Q: What does r²SCAN+rVV10 give for ThCu4Zn2Al6 (Immm)?
A: The calculated band gap is 0.00 eV.

Task: estimate the an optimally tuned hybrid with spin-orbit coupling result for AgInS2 (P-4m2).
Answer: calculated band gap 1.57 eV
Experiment gives AgInS2 (phase not stated) a band gap of 1.9 eV (300 K, thermal gap).

Task: estimate the DD-RSH-CAM with spin-orbit coupling result for monoclinic Ag2In2GeSe6 (Cc).
Answer: calculated band gap 1.90 eV
As measured, Ag2In2GeSe6 (Cc) has a band gap of 1.62 eV (100 K, optical absorption edge).

Q: What does HSE06 hybrid DFT give for tetragonal FeVSbO6 (P4_2nm)?
A: The calculated band gap is 3.11 eV.

Task: estimate the r2SCAN meta-GGA result for triclinic Sr8Y3Cu8InNb4O32 (P1).
Answer: calculated band gap 0.75 eV

Q: What does HSEsol give for Mg8Sn7BAs16 (I-4)?
A: The calculated band gap is 0.00 eV.

Q: What does HSE06 hybrid DFT give for tetragonal AgMg2AlSe4 (I-42m)?
A: The calculated band gap is 2.91 eV.

Task: estimate the r²SCAN0 result for triclinic Ba7Sr8Sn(O2)16 (P1).
Answer: calculated band gap 5.87 eV

Q: What does HSE06 hybrid DFT give for triclinic Pb15Zr16TiO48 (P1)?
A: The calculated band gap is 1.48 eV.

Task: estimate the HSE06 hybrid DFT result for Sm2Hf2O7 (Fd-3m) (remark: 4f levels left out).
Answer: calculated band gap 5.22 eV

Task: estimate the HSE06 hybrid DFT result for rhombohedral K3SmCl6 (R3) (remark: 4f levels left out).
Answer: calculated band gap 6.80 eV

Q: What does r²SCAN+rVV10 give for orthorhombic calcium orthosilicate (Ca2SiO4) (Imma)?
A: The calculated band gap is 4.41 eV.

Q: What does HSE06 hybrid DFT give for orthorhombic LaGaTe2 (Cmcm)?
A: The calculated band gap is 0.00 eV.

Task: estimate the DD-RSH-CAM with spin-orbit coupling result for trigonal BaMgO2 (P3_121).
Answer: calculated band gap 6.34 eV

Q: What does r2SCAN meta-GGA give for hexagonal thallium magnesium trifluoride (TlMgF3) (P6_3/mmc)?
A: The calculated band gap is 5.13 eV.

Task: estimate the HSE06 hybrid DFT result for triclinic Sm2As4O9 (P-1) (remark: 4f levels left out).
Answer: calculated band gap 4.43 eV

Task: estimate the HSE06 hybrid DFT result for cubic GeMo4S8 (F-43m).
Answer: calculated band gap 0.73 eV

Q: What does r²SCAN+rVV10 give for orthorhombic MgZnO2 (Pna2_1)?
A: The calculated band gap is 2.68 eV.
Experiment gives Mg0.5Zn0.5O (alloy) a band gap of 4.5 eV (film, metastable solid solution).

Q: What does r2SCAN meta-GGA give for GeSi3 (P-4m2)?
A: The calculated band gap is 0.56 eV.

Q: What does r2SCAN meta-GGA give for rhombohedral Y3Rh5Ga2 (R-3m)?
A: The calculated band gap is 0.00 eV.

Task: estimate the HSE06 hybrid DFT result for cubic SrVO3 (Pm-3m).
Answer: calculated band gap 0.21 eV

Task: estimate the r²SCAN+U result for Ba2Fe6O11 (Pnnm).
Answer: calculated band gap 2.20 eV

Task: estimate the r2SCAN meta-GGA result for tetragonal Sr5Au2O8 (I4/mmm).
Answer: calculated band gap 1.70 eV

Q: What does HSE06 hybrid DFT give for MnTa2O6 (P42/mnm)?
A: The calculated band gap is 3.27 eV.